{"compound": "cesium hexafluoroantimonate (CsSbF6)", "space_group": "R-3, #148", "method": "GGA-PBE", "remark": "without LO-TO splitting", "highest zone-center phonon [cm⁻¹]": 565}
{"compound": "Ba2BiTaO6", "space_group": "I4/m, #87", "system": "+2.4% axial strain along [001] at fixed cross-section", "method": "r2SCAN meta-GGA", "remark": "without LO-TO splitting", "highest zone-center phonon [cm⁻¹]": 753}
{"compound": "RhCu", "space_group": "Pmma, #51", "method": "GGA-PBE", "remark": "without LO-TO splitting", "highest zone-center phonon [cm⁻¹]": 241}
{"compound": "TiNbRu2", "space_group": "P4/mmm, #123", "method": "GGA-PBEsol", "remark": "without LO-TO splitting", "highest zone-center phonon [cm⁻¹]": 297}
{"compound": "WPI", "system": "free-standing 2D crystal", "method": "r2SCAN meta-GGA", "remark": "without LO-TO splitting", "highest zone-center phonon [cm⁻¹]": 309}
{"compound": "SiCl3", "space_group": "C2/m", "system": "+6.75% shear strain between [010] and [100]", "method": "r2SCAN+D3(BJ)", "remark": "without LO-TO splitting", "highest zone-center phonon [cm⁻¹]": 621}
{"compound": "Ta2AsP", "space_group": "P-6m2, #187", "system": "[11-20] axis strained uniaxially by +3%", "method": "r2SCAN meta-GGA", "remark": "without LO-TO splitting", "highest zone-center phonon [cm⁻¹]": 364}
{"compound": "Ga4P3Sb", "space_group": "Cm", "method": "PET-OMat-S (machine-learned potential)", "remark": "without LO-TO splitting", "highest zone-center phonon [cm⁻¹]": 356}
{"compound": "cubic strontium titanate", "system": "[111] axis strained uniaxially by -0.8%", "method": "GGA-PBEsol", "remark": "without LO-TO splitting", "highest zone-center phonon [cm⁻¹]": 541, "lab value": "unstrained SrTiO3 (cubic perovskite, Pm-3m): highest zone-centre phonon = 546 cm⁻¹ (earlier experimental reports)"}
{"compound": "Al4PAs3", "space_group": "Cm, #8", "method": "GFN1-xTB (tight binding)", "remark": "without LO-TO splitting", "highest zone-center phonon [cm⁻¹]": 393}
{"compound": "Al3PAs2", "space_group": "P3m1, #156", "method": "GGA-PBEsol", "remark": "without LO-TO splitting", "highest zone-center phonon [cm⁻¹]": 426}
{"compound": "HfSnTi2O8", "space_group": "P2", "method": "GGA-PBEsol", "remark": "without LO-TO splitting", "highest zone-center phonon [cm⁻¹]": 799}
{"compound": "LaScSn", "space_group": "I4/mmm, #139", "method": "GGA-PBEsol", "remark": "without LO-TO splitting", "highest zone-center phonon [cm⁻¹]": 214}
{"compound": "h-scandium nitride", "method": "GGA-PBEsol", "remark": "without LO-TO splitting", "highest zone-center phonon [cm⁻¹]": 502, "lab value": "ScN (Fm-3m): highest zone-centre phonon = 340.7 cm⁻¹ (film, spectroscopic ellipsometry)"}
{"compound": "YAlN2", "space_group": "Cm, #8", "system": "in the InAlN2 lattice", "method": "GGA-PBE", "remark": "without LO-TO splitting", "highest zone-center phonon [cm⁻¹]": 680}
{"compound": "Ga2Al2PAs3", "space_group": "P-4m2", "method": "r2SCAN meta-GGA", "remark": "without LO-TO splitting", "highest zone-center phonon [cm⁻¹]": 427}
{"compound": "FeCo2CSn", "space_group": "P4/mmm, #123", "method": "MACE-MPA-0 (machine-learned potential)", "remark": "without LO-TO splitting", "highest zone-center phonon [cm⁻¹]": 539}
{"compound": "rutile titanium dioxide", "space_group": "P4_2/mnm, #136", "system": "under +1.5% shear between [100] and [001]", "method": "GGA-PBEsol", "remark": "without LO-TO splitting", "highest zone-center phonon [cm⁻¹]": 794, "lab value": "unstrained TiO2 (rutile, P42/mnm): highest zone-centre phonon = 24.78 THz (B2g mode, Raman scattering)"}
{"compound": "Pb2CGe", "space_group": "P-4m2, #115", "method": "GGA-PBEsol", "remark": "without LO-TO splitting", "highest zone-center phonon [cm⁻¹]": 429}
{"compound": "Sn3SSe2", "space_group": "P-3m1, #164", "method": "DFT-LDA", "remark": "without LO-TO splitting", "highest zone-center phonon [cm⁻¹]": 202}
{"compound": "KLaRu2O6", "space_group": "I-42m, #121", "method": "MACE-MPA-0 (machine-learned potential)", "remark": "without LO-TO splitting", "highest zone-center phonon [cm⁻¹]": 578}
{"compound": "Zn3O4", "space_group": "Fd-3m, #227", "method": "PET-OMat-S (machine-learned potential)", "remark": "without LO-TO splitting", "highest zone-center phonon [cm⁻¹]": 559}
{"compound": "CdH2O2", "system": "free-standing 2D crystal", "method": "PET-OMat-S (machine-learned potential)", "remark": "without LO-TO splitting", "highest zone-center phonon [cm⁻¹]": 3788}
{"compound": "titanium nitride (TiN)", "system": "[001] axis strained uniaxially by +1.5%", "method": "GFN1-xTB (tight binding)", "remark": "without LO-TO splitting", "highest zone-center phonon [cm⁻¹]": 293}
{"compound": "HZO (HfZrO4)", "space_group": "Cmmm, #65", "system": "pressure: 12 GPa", "method": "GGA-PBEsol", "remark": "without LO-TO splitting", "highest zone-center phonon [cm⁻¹]": 844}
{"compound": "HgZnSeTe", "space_group": "R3m, #160", "method": "GGA-PBE", "remark": "without LO-TO splitting", "highest zone-center phonon [cm⁻¹]": 193}
{"compound": "TlGeBrI2", "space_group": "Cm, #8", "method": "GGA-PBEsol", "remark": "without LO-TO splitting", "highest zone-center phonon [cm⁻¹]": 140}
{"compound": "boron phosphide (BP)", "system": "free-standing 2D crystal", "method": "DFT-LDA", "remark": "without LO-TO splitting", "highest zone-center phonon [cm⁻¹]": 991}
{"compound": "indium antimonide (InSb)", "method": "PBE+D3", "remark": "without LO-TO splitting", "highest zone-center phonon [cm⁻¹]": 170, "lab value": "highest zone-centre phonon = 179.5 cm⁻¹ (300 K, THz-TDS and far-FTIR reflectivity)"}
{"compound": "TaZr2P3", "space_group": "I4/mmm", "method": "GGA-PBEsol", "remark": "without LO-TO splitting", "highest zone-center phonon [cm⁻¹]": 374}
{"compound": "strontium hafnate (SrHfO3)", "space_group": "P4mm, #99", "method": "CHGNet 0.3.0 (machine-learned potential)", "remark": "doubtful; without LO-TO splitting", "highest zone-center phonon [cm⁻¹]": 559}
{"compound": "sulvanite-type copper vanadium selenide", "method": "PBEsol+U", "remark": "without LO-TO splitting", "highest zone-center phonon [cm⁻¹]": 357, "lab value": "Cu3VSe4 (P-43m): highest zone-centre phonon = 345.8 cm⁻¹ (nanostructure, Raman at 633 nm)"}